First-principles data

Compound	Symmetry	Case	observed	Theory	Result
Sc3TiSn2N2	P3m1	-	-	r²SCAN	length of lattice vector a 3.246 Å; unit-cell parameter c 14.22 Å; D_calc 5.734 g/cm^3; mean nearest-neighbour (NN) spacing 2.401 Å
ZrW₂S₅Se	#8	under biaxial strain of +1.5% in the (001) plane	-	r²SCAN+rVV10	length of lattice vector a 13.72 Å; cell length b 3.388 Å; unit-cell parameter c 8.564 Å; D_calc 6.218 g/cm^3; mean nearest-neighbour (NN) spacing 2.460 Å; d_min(W–first shell) 2.382 Å
InGa₂Sb₃	#119	pressure: 1 GPa	-	r²SCAN	length of lattice vector a 4.406 Å; unit-cell parameter c 18.75 Å; D_calc 5.654 g/cm^3; mean nearest-neighbour (NN) spacing 2.679 Å; d_min(Ga–first shell) 2.656 Å; longest Ga–X distance (X = first-shell neighbor) 2.662 Å
B-Ta2O5	C2/c	at 6 GPa	Ta2O5 (C2/c): a = 12.785, b = 4.854, c = 5.528 Å (X-ray powder diffraction, on the paper's own axes); Ta2O5 (rhombic) at ambient pressure: density = 8.2 g/cm³	r²SCAN	length of lattice vector a 12.70 Å; cell length b 4.799 Å; unit-cell parameter c 5.462 Å; D_calc 9.140 g/cm^3; mean nearest-neighbour (NN) spacing 1.885 Å; d_min(Ta–first shell) 1.834 Å
wurtzite InAs	#186	uniaxial [0001] strain of -0.8%	unstrained InAs (F-43m): density = 5.66 g/cm³ (300 K); unstrained InAs (wurtzite, P63mc): a = 4.274 Å	r²SCAN	length of lattice vector a 4.318 Å; unit-cell parameter c 7.026 Å; D_calc 5.554 g/cm^3; mean nearest-neighbour (NN) spacing 2.641 Å; d_min(As–first shell) 2.641 Å; longest As–X distance (X = first-shell neighbor) 2.642 Å
Li₂RaGeSe₄	#121	under biaxial strain of -0.8% in the (001) plane	-	HSE06	length of lattice vector a 6.981 Å; unit-cell parameter c 8.740 Å; D_calc 4.900 g/cm^3; mean nearest-neighbour (NN) spacing 2.554 Å; d_min(Ra–first shell) 3.344 Å; longest Ra–X distance (X = first-shell neighbor) 3.526 Å
Sr₂AgAuO₄	#12	under biaxial strain of +0.5% in the (100) plane	-	HSE06	length of lattice vector a 7.020 Å; cell length b 9.902 Å; unit-cell parameter c 3.627 Å; D_calc 7.168 g/cm^3; mean nearest-neighbour (NN) spacing 2.148 Å; d_min(Sr–first shell) 2.549 Å
GaAlP₂	#160	-	-	r²SCAN	length of lattice vector a 3.862 Å; unit-cell parameter c 18.92 Å; D_calc 3.234 g/cm^3; mean nearest-neighbour (NN) spacing 2.365 Å; d_min(Al–first shell) 2.363 Å; longest Al–X distance (X = first-shell neighbor) 2.367 Å
CsGeH₃	#160	-	-	PBEsol	length of lattice vector a 6.389 Å; unit-cell parameter c 7.746 Å; D_calc 3.793 g/cm^3; mean nearest-neighbour (NN) spacing 1.932 Å
CsH₂I	#59	-	-	r²SCAN+D3(BJ)	length of lattice vector a 5.448 Å; cell length b 5.631 Å; unit-cell parameter c 7.985 Å; D_calc 3.549 g/cm^3; mean nearest-neighbour (NN) spacing 1.962 Å
TiTaAl₂	#65	-	-	r²SCAN	length of lattice vector a 5.626 Å; cell length b 8.195 Å; unit-cell parameter c 2.824 Å; D_calc 7.213 g/cm^3; mean nearest-neighbour (NN) spacing 2.813 Å
SrSnO₃	#63	uniaxial [100] strain of +1.6%	unstrained SrSnO3 (perovskite, Pnma): density = 6.434 g/cm³ (from unit-cell volume)	r²SCAN	length of lattice vector a 3.238 Å; cell length b 10.73 Å; unit-cell parameter c 7.697 Å; D_calc 6.313 g/cm^3; mean nearest-neighbour (NN) spacing 2.174 Å; d_min(Sr–first shell) 2.496 Å
Ca₃SeC₃	#65	uniaxial [010] strain of +0.5%	-	HSE06	length of lattice vector a 5.549 Å; cell length b 10.90 Å; unit-cell parameter c 4.896 Å; D_calc 2.638 g/cm^3; mean nearest-neighbour (NN) spacing 2.000 Å; d_min(Se–first shell) 2.775 Å
Li3Tl	Fm-3m	+1% biaxial strain in the (111) plane	unstrained Li3Tl (Fe3Al type (D0_3), Fm-3m): a = 6.671 Å	r²SCAN	length of lattice vector a 6.679 Å; D_calc 5.022 g/cm^3; mean nearest-neighbour (NN) spacing 2.865 Å; d_min(Li–first shell) 2.864 Å; longest Li–X distance (X = first-shell neighbor) 2.901 Å; perpendicular strain ε⊥ along the (111) normal -0.306 %
B3 BeSe	-	under biaxial strain of +1.2% in the (111) plane	unstrained BeSe (cF8, F-43m): a = 5.14 Å; unstrained BeSe (sphalerite, F-43m): density = 4.315 g/cm³	r²SCAN	length of lattice vector a 5.201 Å; D_calc 4.155 g/cm^3; mean nearest-neighbour (NN) spacing 2.237 Å; d_min(Se–first shell) 2.237 Å; longest Se–X distance (X = first-shell neighbor) 2.257 Å; perpendicular strain ε⊥ along the (111) normal -0.452 %
MgPb₃Sn₂Se₆	#12	pressure: 4 GPa	-	HSE06	length of lattice vector a 18.16 Å; cell length b 4.155 Å; unit-cell parameter c 8.361 Å; D_calc 7.362 g/cm^3; mean nearest-neighbour (NN) spacing 2.856 Å; Se-site bond length averaged over the 6 nearest neighbours 2.947 Å